According to rVV10, tetragonal BiOI (space group P4/nmm) has a Voigt–Reuss–Hill shear modulus of 20.37 GPa, an isotropic Young's modulus in the Voigt–Reuss–Hill (VRH) scheme of 51.57 GPa, a C11 of 98.37 GPa, a C12 of 41.72 GPa and a C13 of 19.11 GPa.

According to PBEsol+DMFT, Fe5WSi4 (space group P4/mmm) has a calculated band gap of 0.00 eV.

According to PET-OMat-S (machine-learned potential), Nb2Ti3V4 (space group P-3m1) ((0001) in-plane biaxial strain of +1%) has a mean atomic volume of 15.9 A^3/atom.

At the r2SCAN level, BiNbO4 (space group Cmc2_1) (uniaxial [100] strain of +2%) shows a mean atomic volume of 13.9 A^3/atom. As measured, unstrained BiNbO4 (P-1) has a volume of 13.55 Å³/atom (diffraction).

According to PET-OMat-S (machine-learned potential), Ca8Ni3Pb (space group Pm) has a bulk modulus B of 22 GPa.

According to HSE06, Ir2CoPt (space group P4mm) (↑↑↓↓ spin order) has an electronic density of states near the Fermi level (within about 0.4 eV) of 0.611 states/eV per atom and a maximum spin magnetic moment on a single atom of 2.301 μ_B.

At the PBEsol level, Rh21PdPt2 (space group Immm) shows a ΔEf of 0.01 eV/atom.

At the r2SCAN-L level, LiAg2InCl6 (space group R3) (remark: doubtful: it includes the strain energy of another functional's geometry) shows a ΔEf of -1.17 eV/atom.

According to PET-OMat-S (machine-learned potential), Fe2Ru9Pd (space group P4/mmm) has a lowest zone-center optical phonon frequency (negative if imaginary) of 98.00 cm^-1.

According to PBEsol, Ni2Fe2Co2Pd (space group Cm) (R3m order with 0% unlike pairs) has a mean atomic volume of 11.4 A^3/atom.

At the vdW-DF-C09 level, HgVC4N4S4 (space group I-4) shows a magnetic moment per atom of 0.08 Bohr magnetons per atom.

At the GFN1-xTB (tight binding) level, Ga4NP2As (space group P3m1) shows a mean atomic volume of 20.5 A^3/atom.

At the HSE06 level, SrOs2O6 (space group P63/mcm) shows a calculated lowest direct band-gap energy E_dir of 0.398 eV.

According to HSE12s, MnRu2Ga (space group R-3m) ((10-10) in-plane biaxial strain of +1.5%, no out-of-plane cell relaxation) has a magnetic moment per atom of 0.00 Bohr magnetons per atom.

At the r2SCAN level, LuSbO4 (space group I4_1/amd) shows a C44 of 59.49 GPa, a Poisson's ratio from the Hill-averaged bulk and shear moduli of 0.341, a longitudinal wave speed cL in a polycrystal of 5.485 km s⁻¹, a vt (polycrystal) of 2.696 km s⁻¹ and a Debye characteristic temperature from elastic data of 372.3 K.

According to r2SCAN, HgZn5Se4Te2 (space group P31m) has a hole effective mass mh* harmonically averaged over directions of 0.261 mₑ.